With HSE06+D3, we obtain for 3R-indium(II) selenide (-3% strain applied along the [1-100] axis) a volume of 29.7 Å³/atom.
With r2SCAN meta-GGA, we obtain for Ga3NAs2 in Imm2 a volume of 18.3 Å³/atom.
With PET-OMat-S (machine-learned potential), we obtain for Sr3Ag2Mg2P4 in P-3m1 a volume of 23.7 Å³/atom.
Calculations on NaCu2VSe4 in P-42m with mBEEF yield a volume of 27.6 Å³/atom.
Calculations on La2Pt4Zn3Ag in C222 with r2SCAN+D3(BJ) yield a volume of 19.4 Å³/atom.
With GGA-PBEsol, we obtain for Lu3HfPd4 in Cm (+1.6% uniaxial strain along [001]) a volume of 19.7 Å³/atom.
Calculations on TiPdAu in I4mm with MS0 yield a volume of 15.7 Å³/atom.
Calculations on CePdSb in P6_3/mmc with DFT-LDA yield a volume of 22.7 Å³/atom.
Calculations on In2TeSe in Cm with MACE-MPA-0+D3(BJ) (machine-learned potential) (remark: doubtful: it relaxed to a cell whose proportions differ from the given one's by over 8%) yield a volume of 29.3 Å³/atom.
Calculations on cubic magnesium dioxide ((001)-plane biaxial strain: -2%) with DFT-LDA yield a volume of 8.9 Å³/atom.
Calculations on Ag2ZnGeS4 in I-42m with DFT-LDA yield a volume of 20.2 Å³/atom.
Calculations on BaAuSn in P-6m2 with WC yield a volume of 29.1 Å³/atom.
With DFT-LDA, we obtain for Al3PAs2 in P3m1 (at 1.5 gigapascals) a volume of 21.2 Å³/atom.
With SevenNet-l3i5+D3(BJ) (machine-learned potential), we obtain for MgIn2SiO6 in R-3 a volume of 10.4 Å³/atom.
Calculations on BaMgAg2In in I-4m2 with HISS yield a volume of 27.2 Å³/atom.
Calculations on LuMgNO in P4/mmm ((110)-plane biaxial strain: +3%) with optB86b-vdW yield a volume of 12.5 Å³/atom.
With r2SCAN meta-GGA, we obtain for CsPbCO3F in P-6m2 ((0001)-plane biaxial strain: +0.5%) a volume of 18.2 Å³/atom. In the lab, unstrained CsPbCO3F (P-6m2) shows a volume of 18.35 Å³/atom (293 K, diffraction).
Calculations on MgFeO2 in P4/mmm with SOGGA yield a volume of 9.5 Å³/atom.
With GGA-PBEsol, we obtain for AgAl3 in P4/nmm a volume of 16.2 Å³/atom.
With HSE06 hybrid DFT, we obtain for Al4Se3STe2 in C2 a volume of 25.9 Å³/atom.
With r2SCAN-L, we obtain for BaCa2PAs in P4mm a volume of 35.8 Å³/atom.
With PET-OMAD-S (machine-learned potential), we obtain for MgCdZn2Te3Se in Cm a volume of 29.2 Å³/atom.
With GGA-PBEsol, we obtain for AgZr3 in I4/mmm a volume of 20.5 Å³/atom. In experiments on AgZr3 (P4/mmm), the volume is 20.78 Å³/atom (diffraction).
With HSE06+D3(BJ), we obtain for SnPt2S4Se2 in P3m1 (-1.5% strain applied along the [1-100] axis) a volume of 19.3 Å³/atom.